S in No. 154, at a pressure of 4.5 GPa / B3LYP / calculated smallest direct gap 2.836 eV
cuprite Cu$_2$O / GW (G0W0 from PBE) (remark: doubtful: the result may have an error that comes from the set-up or the analysis) / calculated smallest direct gap 0.803 eV; vs experiment: band gap 2.0 eV (0 K)
TaWSe2Te2 in P-6m2, at 2 GPa / rev-vdW-DF2 / density of states within about 0.2 eV of the Fermi level 0.543 states/eV per atom
α-cristobalite GeO$_2$, +1.2% isotropic strain within the (001) plane / DFT-LDA (remark: without LO-TO splitting) / highest zone-center phonon frequency 921 cm-1; vs experiment: unstrained GeO2 (rutile-type, P42/mnm): highest zone-centre phonon 873 cm⁻¹ (300 K, micro-Raman spectroscopy)
KTlI2 in P-3m1 / r2SCAN meta-GGA / calculated band gap 3.42 eV
Al$_2$AsSb in No. 156 / DFT (PBEsol) (remark: without LO-TO splitting) / highest zone-center phonon frequency 354 cm-1
NbTiSr$_2$O$_6$ in No. 123 / DFT (PBEsol) / volume 12.4 Å³/atom
AlIn$_3$N$_4$ in No. 8, -0.75% isotropic strain within the (001) plane / TPSS (remark: doubtful: the gap is so narrow that the bands may be inverted) / mean electron effective mass 0.05 m_e
VW$_3$S$_5$Se$_3$ in No. 156 / rev-vdW-DF2 / formation energy -0.83 eV/atom
perovskite MnCaO$_3$ in No. 62, treated as non-magnetic / r2SCAN meta-GGA / energy relative to the ferromagnetic start 1903 meV per Mn atom
ZnGaInO$_4$ in No. 160 / PBE0 / calculated smallest direct gap 3.645 eV; vs experiment: ZnGaInO4 (R-3m): band gap 3.5 eV (single crystal)
Cd2Zn3Te5 in R3m / DFT (PBEsol) / hole mass (harmonic mean over directions) 0.187 m_e
cubic MnSrO$_3$ / HSE06 hybrid DFT (remark: not the ground state) / largest spin moment on one atom 2.761 μB; vs experiment: ordered moment 2.6 μB (for Mn, 77 K, neutron diffraction)
Mg2GaAlIn2O8 in Pm, +3% strain along the [001] axis, no transverse cell relaxation / DFT-LDA / mean electron effective mass 0.24 m_e
Sb$_2$AsPO$_{10}$ in No. 5, under uniaxial strain of +1.5% in the [001] direction / PET-OMAD-S (machine-learned potential) / energy relative to the unstrained cell 1.931 meV/atom / uniaxial stress, positive in tension 3.121 GPa
Al$_3$PdNiNd in No. 194, -1.5% isotropic strain within the (0001) plane / DFT (PBEsol) / volume 16.5 Å³/atom
AlGaBN$_3$ in No. 156 / DFT (PBE) / lattice constant a 2.993 Å / lattice constant c 14.67 Å / density 4.365 g/cm³ / mean distance to the nearest neighbour 1.742 Å / shortest distance from B to its first shell of neighbours 1.515 Å / longest distance from B to its first shell of neighbours 1.517 Å
GaB5N6 in P-62m, -0.8% biaxial strain in the (11-20) plane / HSE06@PBE / calculated band gap 5.21 eV
GeSiN$_2$O in No. 4, -1.2% isotropic strain within the (001) plane / DFT-LDA (remark: doubtful) / hole mass (harmonic mean over directions) 1.721 m_e
AlGaB$_2$N$_4$ in No. 38 / DFT (PBEsol) / formation energy -0.89 eV/atom
Na$_2$S$_3$ in No. 36 / r2SCAN meta-GGA (remark: doubtful) / hole mass (harmonic mean over directions) 1.582 m_e
MoTiSSe$_3$ in No. 156, with the lattice vectors of WMoSSe$_3$ / PBE+D3(BJ) / density of states within about 0.2 eV of the Fermi level 0.250 states/eV per atom
L10 MnPt / BLYP (remark: doubtful: it includes the strain energy of another functional's geometry) / formation energy -0.43 eV/atom
V$_3$NbO$_8$ in No. 21 / SevenNet-l3i5 (machine-learned potential) (remark: without LO-TO splitting) / highest zone-center phonon frequency 729 cm-1